Computed values

We ran PET-MAD-S 1.6 (machine-learned potential) on LiAgF4 (space group P2_1/c, no. 14) and found that its mean atomic volume is 13.0 A^3/atom.

We ran DFT (PBE) on Hf2TiNbO8 (space group I-4m2, no. 119) and found that its mean atomic volume is 10.5 A^3/atom.

When InGaAl2O6 (space group R3) is calculated with DFT-LDA, the mean atomic volume is 9.6 A^3/atom.

We ran PET-OMat-S (machine-learned potential) on Cs2KTeH (space group P4/mmm, no. 123) and found that its mean atomic volume is 39.4 A^3/atom.

We ran DFT (PBE) on Sn2SeTe (space group R-3m) and found that its mean atomic volume is 30.2 A^3/atom.

When Ga2AlAsNP (space group C2221) is calculated with DFT (PBE), the mean atomic volume is 17.7 A^3/atom.

When Sr6N2BiSb (space group Fm-3m, no. 225) is calculated with PET-OMAD-S (machine-learned potential), the mean atomic volume is 27.3 A^3/atom.

We ran EAM (force field) on CuAl2-type Ta2Ni (space group I4/mcm, no. 140) and found that its mean atomic volume is 15.4 A^3/atom. Experimentally, Ta2Ni (I4/mcm) has a volume of 15.55 Å³/atom (diffraction).

We ran DFT (PBE) on ordered Sn0.25Si0.75O2 (space group Immm, no. 71) and found that its mean atomic volume is 9.2 A^3/atom.

We ran PET-OMat-S (machine-learned potential) on Hg3Zn5S8 (space group Pm) and found that its mean atomic volume is 22.6 A^3/atom.

We ran TPSS on ordered Al3Si0.5Ge0.5 (space group P-6m2, no. 187) and found that its mean atomic volume is 16.3 A^3/atom.

We ran EAM (force field) on CoFe (space group Pm-3m) and found that its mean atomic volume is 11.4 A^3/atom. Experimentally, it has a volume of 11.66 Å³/atom (diffraction).